Computed values

With DFT (r2SCAN), we obtain for Au₂GeNa₂Pb (Cm, No. 8) (remark: doubtful: it includes the strain energy of another functional's geometry) an E_f of -0.31 eV per atom.
With PBE+D3(BJ), we obtain for the Cd₂MgTe₃ (112̄0) surface (P3m1, No. 156) (7.0 Å thick layer) a calculated Eg^dir of 1.798 eV.
With DFT-PBE, we obtain for Al₃As₂In₃P₄ (Cm, No. 8) a hole conductivity effective mass (directional harmonic mean) of 0.233 mₑ and an energy of mixing ΔE_mix (reference states: In₃P₂As and Al₃P₂As, both in space group Cm) of 20.83 meV per atom.
With DFT-PBEsol, we obtain for the BInP₂ (112̄0) surface (R3m, No. 160) (5.4 Å thick layer) a surface energy of 0.20 J m-2.
In the lab, In0.75Ga0.25P (P63mc) shows a band gap of 1.6 eV (nanostructure, 10 K, photoluminescence assigned to band-to-band emission). Calculations on the ordered In₀.₇₅Ga₀.₂₅P (010) surface (Cm, No. 8) (10.2 Å thick layer) with hybrid DFT (HSE06) yield a calculated band-gap energy of 1.73 eV.
With DFT (r2SCAN), we obtain for a manganese atom occupying a cobalt lattice site (MnCo) in CoCr₂O₄ (cobalt(II) chromite) (I4₁/amd, No. 141) (1 in every 4 substituted) an energy of substitution of -1.51 eV.
Calculations on Al₂NiRu (P4/mmm, No. 123) with DFT-PBE yield an a-axis length of 3.002 Å and a c of 5.727 Å.
Calculations on a neutral niobium-site vacancy (VNb) in Mo₂NbW₂ (I4mm, No. 107) (25-atom cell, chemical potentials of the pure elements) with MACE-MPA-0 (machine-learned potential) yield a formation enthalpy of 4.15 eV.
In experiments on bulk Cu (Fm-3m), the band gap is 0 eV (a metal, no gap). Calculations on the (10-10) surface of hcp Cu (P63/mmc) (13.1 Å film) with WC yield a calculated band-gap energy of 0.00 eV.
With PBE+D3(BJ), we obtain for the AgNaO (110) surface (F4̄3m, No. 216) (4.0 Å thick layer) an E_vac − E_CBM of 4.08 eV.
With RPBE, we obtain for the (10-11) surface of AlB2 (P6/mmm) (12.2 Å film) a calculated band-gap energy of 0.00 eV.
With WC, we obtain for the L12 Cu₃Pt (111) surface (6.5 Å thick layer) a work function of 5.10 eV.
With DFT-PBE, we obtain for the (111) surface of L12 Pd3Fe (Pm-3m) (8.8 Å film) an electronic density of states near the Fermi level (within about 0.2 eV) of 0.793 states/eV per atom, a degree of spin polarisation around EF of -45.84 % and a maximum local spin moment of 3.210 μ_B.
With DFT-PBE, we obtain for the BaN₂Si (001) surface (Cmce, No. 64) (11.3 Å thick layer) a surface energy of 1.27 J m-2.
With HSE06@PBE, we obtain for an isolated sheet of Bi₃Ge₂SbTe₈ (Pm, No. 6) (N = 2 layers) a calculated Eg^dir of 0.869 eV.
With rev-vdW-DF2, we obtain for a niobium atom occupying a vanadium lattice site (Nb_V) in HfTe₄V (P2/m, No. 10) (1 in every 4 substituted) an energy of substitution of -0.32 eV.